tetragonal hafnium silicate [#119], using the HfTiO4 cell parameters; DFT-PBEsol; mean distance to the nearest neighbour: 1.894 Å; mean distance from the Si site to its 6 nearest neighbours: 1.909 Å
hexagonal rubidium graphite [#191], biaxial ε_∥ = -1%, (0001) plane; r2SCAN+D4; calculated band gap: 0.00 eV; vs lab value: unstrained RbC8 (Fddd): band gap = 0 eV (a metal, no gap)
tetragonal RbZn4As3 [#123], under uniaxial strain of -1.6% in the [110] direction; DFT-PBEsol; lattice constant a: 4.116 Å; lattice constant c: 10.24 Å; density: 5.473 g/cm³; mean distance to the nearest neighbour: 2.636 Å; shortest distance from Zn to its first shell of neighbours: 2.484 Å; longest distance from Zn to its first shell of neighbours: 3.235 Å; vs lab value: unstrained RbZn4As3 (P4/mmm): a = 4.171, c = 10.355 Å (200 K, diffraction)
rutile titanium dioxide, under uniaxial strain of +2% in the [001] direction; DFT (LDA); volume: 10.1 Å³/atom; vs lab value: unstrained TiO2 (P42/mnm): volume = 10.39 Å³/atom (300 K, diffraction)
chalcopyrite zinc silicon arsenide; DFT-PBEsol; hole mass (harmonic mean over directions): 0.144 m_e; shear modulus (Hill average): 44.28 GPa; Young's modulus (Hill average): 111.1 GPa; elastic constant C11: 116.7 GPa; elastic constant C12: 53.28 GPa
chromium antimony trisulfide, freestanding sheet, biaxial in-plane strain ε = -2.4%; DFT-PBEsol; mean distance to the nearest neighbour: 2.385 Å; height between the outermost atoms: 6.418 Å; shortest distance from S to its first shell of neighbours: 2.209 Å; longest distance from S to its first shell of neighbours: 2.611 Å
ZrMo3C2N2 [P-3m1], +1% biaxial strain in the (11-20) plane; DFT-r2SCAN; strain normal to the (11-20) plane: -0.762 %
hexagonal In2GaAlSe6 [#187], under an applied pressure of 0.5 GPa; DFT-PBEsol; lattice constant a: 4.160 Å; lattice constant c: 16.09 Å; density: 5.511 g/cm³; mean distance to the nearest neighbour: 2.559 Å; shortest distance from In to its first shell of neighbours: 2.785 Å; longest distance from In to its first shell of neighbours: 2.795 Å
YScSi2O7 [C2/c], C2 order with 33% unlike pairs; DFT-PBE (remark: doubtful: it includes the strain energy of another functional's geometry); energy of formation: -3.15 eV/atom
chalcopyrite MgSiN2 [I-42d]; HSE06@PBE; calculated band gap: 4.79 eV; vs lab value: MgSiN2 (Pna21): band gap = 5.6 eV (X-ray emission and absorption)
D022 TiAl3 [I4/mmm]; DFT-PBEsol; elastic Debye temperature: 680.1 K; vs lab value: Debye temperature = 681 K (single crystal, 295 K, from elastic constants, ultrasonic velocities)
Ag2PdBr4 [P4/mmm]; DFT-PBE; mean electron mass: 0.65 m_e
K2AgCl3 [P-3m1]; DFT-PBEsol (remark: without LO-TO splitting); top optical phonon: 204 cm-1
monoclinic RbK5Br6 [#12]; PBE0; calculated band gap: 6.38 eV
NaLaSn2O6 [Amm2]; DFT-PBE; mean electron mass: 0.18 m_e
monoclinic ordered Hf0.5Zr0.5O2 [#7], +2.4% axial strain along [010] at fixed cross-section; GW (G0W0 from PBE); calculated band gap: 5.61 eV
tetragonal Ti2CS2 [#139], biaxial ε_∥ = +0.5%, (001) plane; DFT (LDA) (remark: doubtful); density of states within about 0.2 eV of the Fermi level: 0.291 states/eV per atom
tetragonal MnFe3 [#123]; MEAM (force field); volume: 11.8 Å³/atom
trigonal Cu3Zn3OS5 [#156], under an applied pressure of 1 GPa; PBE+D3(BJ); volume: 17.0 Å³/atom
hexagonal zinc sulphide [#194]; HSE06@PBE; calculated band gap: 1.35 eV; vs lab value: ZnS (phase not stated): band gap = 3.8 eV (direct)
orthorhombic Pt4Pd2Si3 [#38], +2.25% shear, axes [010] and [100]; PET-MAD-S 1.6 (machine-learned potential); energy relative to the unstrained cell: 1.316 meV/atom; shear stress: 1.297 GPa
TiSi2O6 [C2], +1% biaxial strain in the (100) plane; DFT-PBE; calculated smallest direct gap: 4.355 eV
TiMoN [I41md], -0.8% biaxial strain in the (001) plane; DFT (LDA); density of states within about 0.2 eV of the Fermi level: 0.898 states/eV per atom
rhombohedral LiWO3 [#167]; r2SCAN+D3(BJ) (remark: without LO-TO splitting); top optical phonon: 831 cm-1